compound & symmetry & system & experimental value & functional & remark & result \\
\hline
hexagonal Li$_{3}$P & P6$_{3}$/mmc & - & - & diffusion Monte Carlo on cohesion (with LDA's fixed nodes) & - & E$_{coh}$ (DMC) 2.86 eV atom⁻¹ \\
Ca$_{2}$C$_{3}$ & C2/m & - & - & DFT-r2SCAN & - & magnetic moment 0.00 μB per atom \\
Cu2CoSe3 & Cc & - & - & HSE06+D3 & - & computed electronic band gap 0.00 eV \\
Sc$_{3}$LuO$_{6}$ & P1 & - & - & DFT-r2SCAN & - & magnetic moment 0.00 μB per atom \\
GaZnSe$_{2}$ & Pmn2$_{1}$ & - & - & r2SCAN+rVV10 & - & formation energy per atom -0.72 eV atom⁻¹ \\
ThC & C2/m & (11-1) surface & - & DFT-r2SCAN & - & work function φ 1.63 eV \\
NiO & Fm$\bar{3}$m & - & shear modulus 90.8 GPa (at 298 K, from the elastic constants), Young's modulus 231.9 GPa (single crystal, 298 K) & r2SCAN+U & - & shear modulus G 108 GPa; modulus of elasticity in tension 277 GPa \\
KCr4O8 & I4/m & - & saturation moment per atom 0.68 μB & DFT-r2SCAN & - & max. atomic moment 1.94 μB; volume magnetization μ$_{0M}$ 0.75 T; magnitude of the spin polarization at the Fermi level 100 %; energetic preference for ferromagnetism over the lowest-lying alternative ordering 10 meV per magnetic atom \\
ThFe2GeSi & I4mm & - & - & DFT-r2SCAN & - & V/N 17.0 Å³ per atom \\
TcMn2Os & P4/mmm & double counting: fixed, kelvin: 600 & - & PBEsol+DMFT at 600 K with a fixed double counting, paramagnetic & - & E$_{g}$ (DMFT, paramagnetic) 0.0 eV; largest persistent on-site moment along one axis in the paramagnetic DMFT solution 2.60 μB; largest equal-time local moment along one axis in DMFT 3.03 μB \\
K3Ta2TcO8F & Cmcm & - & - & DFT-HSE06 & - & computed electronic band gap 2.53 eV \\
HfMn2B4 & Immm & (110) surface & - & DFT-r2SCAN & - & surface energy γ 2.51 J/m2 \\
Mn$_{2}$Li$_{2}$Te$_{3}$ & P$\bar{3}$m1 & - & - & DFT-HSE06 & - & computed electronic band gap 2.64 eV \\
TaZr$_{8}$N$_{9}$ & I4/mmm & (001)-oriented surface & - & DFT-r2SCAN & - & surface energy γ 1.50 J/m2 \\
TiCa$_{3}$O$_{5}$ & C2/m & - & - & DFT-r2SCAN & - & computed minimum direct band gap 2.95 eV \\
Ga$_{2}$Co$_{3}$ & R$\bar{3}$m & - & - & DFT-PBEsol & - & formation energy per atom -0.14 eV atom⁻¹ \\
PdCrSe3 & P-1 & - & - & r2SCAN+rVV10 & the magnetic order is undecided & magnetic moment 0.00 μB per atom \\
Pd$_{5}$CoSi$_{2}$ & P$\bar{1}$ & (10$\bar{1}$)-oriented surface & - & DFT-r2SCAN & perhaps lowered by a distortion & surface energy γ 1.53 J/m2 \\
Rh$_{3}$CrO$_{6}$ & P2$_{1}$/c & - & - & DFT-HSE06 & - & max. atomic moment 2.44 μB; volume magnetization μ$_{0M}$ 0.00 T; energetic preference for ferromagnetism over the lowest-lying alternative ordering -6 meV per magnetic atom \\
CoVNb & Imma & - & - & DFT-r2SCAN & - & formation energy per atom -0.11 eV atom⁻¹ \\
RhLiK$_{2}$H$_{6}$ & Fm$\bar{3}$m & reaction: release_H2 & - & the RPA on a reaction (on r2SCAN's orbitals) & - & energy cost of H$_{2}$ loss within the random-phase approximation (RPA) 1.03 eV per molecule \\
ordered PdSe$_{0.5}$S$_{0.5}$ & C2/c & - & - & r2SCAN+rVV10 & - & volumetric mass density 7.28 g cm⁻³; energy relative to competing phases 2 meV/atom; cohesive energy of the solid 4.09 eV atom⁻¹ \\
NiNb2N4 & P1 & - & - & DFT-r2SCAN & - & volumetric mass density 6.24 g cm⁻³; energy relative to competing phases 183 meV/atom; cohesive energy of the solid 5.88 eV atom⁻¹ \\
AlBe$_{3}$Mn$_{12}$Nb$_{8}$ & P2/m & double counting: fixed, bands: pbesol, kelvin: 600 & - & PBEsol+DMFT at 600 K with a fixed double counting & - & smaller of the magnetic-ion shares of the valence and conduction band edge states in DMFT, taken as 0 when no gap exists or a wide band sets it 0.00 % \\